{"compound": "NbMo2CN2", "space_group": "No. 156", "system": "+1.5% shear strain between [0001] and [11-20]", "method": "DFT (r2SCAN)", "density of states within about 0.2 eV of the Fermi level [states/eV per atom]": 0.320}
{"compound": "Fe2SeTe", "space_group": "No. 99", "method": "DFT-LDA", "density of states within about 0.2 eV of the Fermi level [states/eV per atom]": 0.917, "mean Fermi velocity [10⁵ m/s]": 2.402, "spin polarisation near the Fermi level [%]": -21.08, "largest spin moment on one atom [μB]": 1.599}
{"compound": "SiC", "space_group": "No. 187", "method": "GFN1-xTB (tight binding)", "shear modulus (Hill average) [GPa]": 121.5, "Young's modulus (Hill average) [GPa]": 302.4, "elastic constant C11 [GPa]": 375.6, "elastic constant C12 [GPa]": 113.5, "elastic constant C13 [GPa]": 88.83, "elastic constant C33 [GPa]": 447.2, "expt.": "SiC (phase not stated): shear modulus 170 GPa (ceramic, sintered plate, average of nine points, ultrasonic pulse-echo), Young's modulus 450 GPa (ceramic, 298 K)"}
{"compound": "Al2PSb", "space_group": "No. 160", "system": "at 4 GPa", "method": "DFT (r2SCAN)", "change in volume [%]": -5.121}
{"compound": "delta-WN", "system": "+3% biaxial strain in the (0001) plane", "method": "PET-MAD-S 1.6 (machine-learned potential)", "volume [Å³ per atom]": 10.5, "expt.": "unstrained WN (P-6m2): volume 10.23 Å³/atom (diffraction)"}
{"compound": "MnFePd6", "space_group": "Fm-3m", "system": "+1.5% biaxial strain in the (001) plane", "method": "DFT (PBEsol)", "volume [Å³ per atom]": 14.3}
{"compound": "Zr2GaBi", "space_group": "No. 38", "system": "+4.5% shear strain between [001] and [010]", "method": "DFT (PBEsol)", "density of states within about 0.2 eV of the Fermi level [states/eV per atom]": 0.365, "mean Fermi velocity [10⁵ m/s]": 3.587, "energy relative to the unstrained cell [meV/atom]": 4.120, "shear stress [GPa]": 1.386}
{"compound": "W2N", "space_group": "No. 162", "system": "-2% biaxial strain in the (0001) plane", "method": "optB88-vdW", "remark": "doubtful", "energy relative to the unstrained cell [meV/atom]": 5.537}